Simulation summary

WC predicts that RuSi2Ti2 in P4/mbm has a calculated band gap of 0.0 eV.
In the lab, unstrained NbB (Cmcm) shows a band gap of 0 eV (a metal, no gap). HSE06 predicts that CrB-type NbB in Cmcm (+4.5% biaxial strain in the (010) plane, other dimensions held) has a calculated band gap of 0.0 eV.
In experiments on Ge0.5Si0.5 (alloy, amorphous), the optical gap is 1.45 eV (film, hydrogenated a-Si,Ge:H, about 50 at.% Ge, glow discharge, Tauc plot). HSE06 predicts that ordered Ge0.5Si0.5 in P4/nmm (keeping the PdSi lattice) has a calculated band gap of 0.0 eV.
HSE06 gives Li4CuSi in P4/mmm a calculated band gap of 0.0 eV.
In the lab, InLiS2 (orthorhombic wurtzite-type (beta-NaFeO2 type), Pna21) shows a band gap of 3.57 eV (single crystal, 300 K, optical absorption edge). HSE06 gives chalcopyrite InLiS2 a calculated band gap of 3.3 eV.
DD-RSH-CAM predicts that CdMg2Te4Zn in Cm (uniaxially strained by +1.5% along [010], zero transverse strain) has a calculated band gap of 2.7 eV.
In experiments on Al4O7Sr (C2/c), the optical gap is 5.11 eV (powder, doped with 15% Dy3+, combustion synthesis, UV absorption). CAM-B3LYP predicts that Al4O7Sr in C2/c (under biaxial strain of +1% in the (001) plane) has a calculated band gap of 8.7 eV.
HISS+SOC gives Ca3LaY3O9 in R3 a calculated band gap of 6.3 eV.
HISS+SOC gives Cd2Mg2SeTe3 in P3m1 a calculated band gap of 2.1 eV.
HSE06+D3 gives GaInSSe in P63mc a calculated band gap of 1.7 eV.
HSE06 gives BaCu3O5Sr in Amm2 (under biaxial strain of -2% in the (001) plane) a calculated band gap of 0.0 eV.
HSE06 predicts that Ti2Co2Al in Immm has a calculated band gap of 0.0 eV.